Computed values

[r2SCAN meta-GGA] CsLaIrSi4 (Cmcm): magnetic moment per atom = 0.00 Bohr magnetons per atom
[HSE06 hybrid DFT] MgP2O6 (C2/c): calculated direct band gap = 7.88 eV
[r²SCAN+rVV10] Pb2Ta2O7 (Cmc2_1): cell volume per atom = 13.9 Å3/atom
[r²SCAN+D4] Lu2YC (P6_3mc): elongation of the Wulff shape = 1, equilibrium morphology flatness = 1.1
[r²SCAN+rVV10] Sc23CmTe12S24 (Pmm2): crystal density = 3.95 g/cm3, formation energy with respect to competing phases = 32 meV atom⁻¹, crystal binding energy relative to isolated atoms = 5.35 eV per atom
[r2SCAN meta-GGA] RbLaO(CO3) (P-6m2): magnetic moment per atom = 0.00 Bohr magnetons per atom
[r2SCAN meta-GGA] TiAu (Cmcm): maximum magnetic moment on an individual atom = 0.91 μ_B, magnetization = 0.00 T, absolute spin polarisation at the Fermi level = 0.00 %, FM stabilisation energy against the most favourable competing order = -9 meV per magnetic atom [expt.: TiAu (orthorhombic Pmma): ordered moment = 0.15 μB (for Ti, neutron diffraction)]
[HSE06 hybrid DFT] SeO2 (P4_2/mbc): calculated Eg = 5.06 eV
[r²SCAN+rVV10] Ba2PtH4 (Pnma): modulus of elasticity in shear = 23 GPa, tensile modulus = 58 GPa
[PET-OMat corrected by r²SCAN, by classical dynamics] Sr3Cu3Mn2O4Se3 (Pm), element: Cu, temperature: 600, vacancies: 0: base-10 logarithm of the tracer self-diffusion coefficient of copper at 600 K with no defects introduced (value or upper bound) = -5.29 log₁₀ of cm²/s, activation energy for Cu diffusion in the perfect crystal from MD with a DFT-corrected potential = 0.18 eV
[r2SCAN meta-GGA] beta-Bi2Ti4O11: magnetic moment per atom = 0.00 Bohr magnetons per atom
[HSE06 hybrid DFT] Li12HgCd5S12 (C2): calculated direct band gap = 2.62 eV, calculated band gap including spin-orbit coupling = 2.61 eV
[r2SCAN meta-GGA] La4AgCu3O4Se4 (P-42m): crystal density = 6.87 g/cm3, formation energy with respect to competing phases = 14 meV atom⁻¹, crystal binding energy relative to isolated atoms = 5.44 eV per atom
[HSE06 hybrid DFT] SrIn2S4 (Fddd): calculated direct band gap = 3.25 eV
[r2SCAN meta-GGA] AgTa7S14 (P6_3/m): modulus of elasticity in shear = 26 GPa, tensile modulus = 66 GPa
[r2SCAN meta-GGA] MgRuGa2 (P2_1/c), (011) surface (remark: on (011), nearest to Ru): r2SCAN activation energy for H2 dissociation from the gas phase = 0.13 eV, H2 dissociation TS energy (r2SCAN) = 0.13 eV, dissociative chemisorption energy of H2 with fragments on neighbouring sites at the r²SCAN level = -1.29 eV